DFT results

formula & space group & system & theory & remark & result & observed \\
\hline
Cu$_{2}$ZnPbO$_{4}$ & P$\bar{3}$m1 & - & PBEsol & - & volume per atom 14.0 Å³/atom & - \\
lithium indium diselenide & P$\bar{4}$m2 & - & PBEsol & doubtful & static relative permittivity 9.4 & LiInSe2 (orthorhombic, Pna21): static permittivity = 8.5 \\
ZrTi$_{2}$PdSi$_{4}$ & Pm & - & PET-OMat-S (machine-learned potential) & - & Hill-averaged shear modulus G$_{H}$ 58.14 GPa; E$_{VRH}$ 150.6 GPa & - \\
hexagonal cadmium telluride & P6$_{3}$mc & +0.5% uniaxial strain along [1-100] & PBE & without LO-TO splitting & highest phonon wavenumber at q = 0 (without LO–TO splitting) 138 cm⁻¹ & unstrained CdTe (F-43m): highest zone-centre phonon = 141 cm⁻¹ (Raman scattering) \\
YScAl$_{2}$N$_{4}$ & Pmm2 & -4.5% uniaxial strain along [100] & PBEsol & - & longest N–neighbour distance in the first coordination sphere 2.311 Å; strain averaged over the two transverse directions 0.910 % & - \\
LaYGa2O6 & R32 & - & MACE-MPA-0 (machine-learned potential) & without LO-TO splitting & highest phonon wavenumber at q = 0 (without LO–TO splitting) 672 cm⁻¹ & - \\
Al2O3 & R-3 & - & RPBE & - & volume per atom 9.3 Å³/atom & Al2O3 (R-3c): volume = 8.50 Å³/atom (diffraction) \\
InGaSe2Te & P3m1 & - & r2SCAN+D3(BJ) & - & heat of formation -0.45 eV per atom & - \\
Sb$_{2}$Te$_{2}$ClI & P3m1 & - & GLLB-SC & - & electron effective mass m* 0.21 mₑ & - \\
MgSb2O6 & Cmmm & - & r2SCAN & doubtful & calculated lowest direct bandgap 1.083 eV & MgSb2O6 (P42/mnm): optical gap = 4.3 eV (powder, optical) \\
ZnSn3O4 & I4mm & - & r2SCAN+D3(BJ) & - & heat of formation -1.34 eV per atom & - \\
NbMoS2Se2 & P3m1 & -1.2% biaxial strain in the (0001) plane & PBE+D3(BJ) & - & lattice parameter along the a axis 3.247 Å; c-axis lattice parameter 12.36 Å; D$_{calc}$ 6.048 g/cm^3; average nearest-neighbor distance ⟨d$_{NN}$⟩ 2.467 Å; smallest first-neighbour distance of selenium 2.531 Å; longest Se–neighbour distance in the first coordination sphere 2.577 Å & - \\